| formula | symmetry | system | method | remark | result | experiment |
|---|---|---|---|---|---|---|
| AlSr3HO4 | #140 | (101) surface | r2SCAN meta-GGA | - | surface energy 0.89 J/m² | - |
| Zn3TeO6 | R-3 | - | r2SCAN meta-GGA | - | depth of the self-trapped hole's level 0.86 eV; hole self-trapping energy 0.334 eV | - |
| GaSrSiH | #156 | - | HSE06 hybrid DFT | - | theoretical band gap 0.96 eV | - |
| Ni21La2B6 | #225 | - | r2SCAN meta-GGA | - | volume 10.5 Å³ per atom | - |
| Zr2TiAl | Fm-3m | (110) surface | r2SCAN meta-GGA | - | work function 3.99 eV | - |
| Ag2TeSe | #8 | neutral v_Te, Te-rich | r²SCAN+rVV10 | - | formation energy 0.00 eV | - |
| β-SrSi2 | I41/amd | - | r2SCAN meta-GGA | - | mean energy of a set of vacancies 1.09 eV | - |
| Mo7WBr16Cl8 | #8 | - | r²SCAN+U+rVV10 | - | shear modulus 5 GPa; Young's modulus 14 GPa | - |
| Nb5BaK4O15 | #123 | - | r2SCAN meta-GGA | - | shear modulus 111 GPa; Young's modulus 276 GPa | - |
| TaIn7Mg16Cu8Se32 | #1 | - | r²SCAN+rVV10 | - | shear modulus 18 GPa; Young's modulus 48 GPa | - |
| CoRaO2 | #63 | - | r2SCAN meta-GGA | the magnetic order is undecided | largest atomic moment 0.90 μB; magnetisation 0.00 T; lead of parallel spins over the best other order -1 meV per magnetic atom | - |
| chalcopyrite GaAgSe2 | #122 | - | r²SCANh | - | theoretical least direct gap 1.46 eV; theoretical band gap with spin-orbit coupling 1.41 eV; density 5.62 g/cm³; energy above competing phases -55 meV/atom | band gap = 1.8 eV (chalcopyrite, 298 K, direct), band gap = 1.83 eV, density = 5.84 g/cm³ (chalcopyrite, X-ray) |
| cubic TiBaO3 | - | (210) surface | r2SCAN meta-GGA | - | surface energy 1.09 J/m² | - |
| MoCaO3 | #62 | - | DFT (PBEsol) | - | shear modulus 76 GPa; Young's modulus 200 GPa | - |
| Pd16B3 | #15 | (40-1) surface | RPBE | - | work function 4.85 eV | - |
| TiZrC2 | #12 | (101) surface | r2SCAN meta-GGA | - | surface energy 1.68 J/m² | - |